Simulation summary

OFR2 run on eta-manganese(II) nitride, without spin polarization finished: density of states within about 0.4 eV of the Fermi level = 1.646 states/eV per atom
PBEsol run on NbHf3O8 (Cmmm), ε_[010] = +3%, uniaxial finished: density of states within about 0.4 eV of the Fermi level = 0.405 states/eV per atom, energy relative to the unstrained cell = 12.84 meV/atom, uniaxial stress, positive in tension = 13.20 GPa
HSE06 run on Ga3Np (P4/mmm), [110] axis strained by +2.25%, remaining dimensions unchanged (remark: not the ground state) finished: density of states within about 0.4 eV of the Fermi level = 0.343 states/eV per atom, largest spin moment on one atom = 3.540 μB [lab value: unstrained Ga3Np (Pm-3m): ordered moment 1.5 μB (for Np, Mössbauer spectroscopy)]
LDA run on Ni3CoMgO8 (R-3m), -3% isotropic strain within the (11-20) plane finished: density of states within about 0.4 eV of the Fermi level = 0.642 states/eV per atom